Calculated properties

orthorhombic MgZn$_2$S$_2$Te in Imm2, -0.8% uniaxial strain parallel to [100] / hybrid DFT (HSE06) / theoretical electronic band gap: 2.02 eV
hexagonal TiPtIn in P6$_3$/mmc / PBEsol+DMFT / largest long-lived d-shell local moment in the paramagnetic state: 0.277 μ_B / max. instantaneous d moment: 1.648 μ_B / quasiparticle mass enhancement: 1.248
LaRu2GeP in I4mm, on the lattice of SrRu2GeP / DFT (PBEsol) / phonon contribution to the basal-plane electrical resistivity at room temperature: 48.24 μΩ cm / c-axis electron-phonon resistivity at room temperature: 15.33 μΩ cm / λ$_e$-ph: 0.406 / 300 K electron mean free path: 6.241 nm
fluorite CaF$_2$ / hybrid DFT (HSE06) / theoretical electronic band gap: 9.51 eV [measured: band gap 12.0 eV]
VTaAl6 in P4/mmm / hybrid DFT (HSE06) / theoretical electronic band gap: 0.00 eV
h-BN-type MgO / HSE06+BSE / binding energy E$_{bind}$ of the lowest momentum-direct exciton: 0.622 eV / lowest optically allowed excitonic transition energy: 4.361 eV / index of refraction at 589 nm (excitons included): 1.766 [measured: MgO (Fm-3m): exciton binding 0.08 eV (by optical reflectance); MgO (fcc, Fm-3m): refractive index 1.736 (at 589 nm)]
Sc3CdGa2 in P4/mmm / rVV10 / theoretical electronic band gap: 0.00 eV
Hf3Sb in Pm-3n / DFT (PBEsol) / E$_{form}$: -0.30 eV atom⁻¹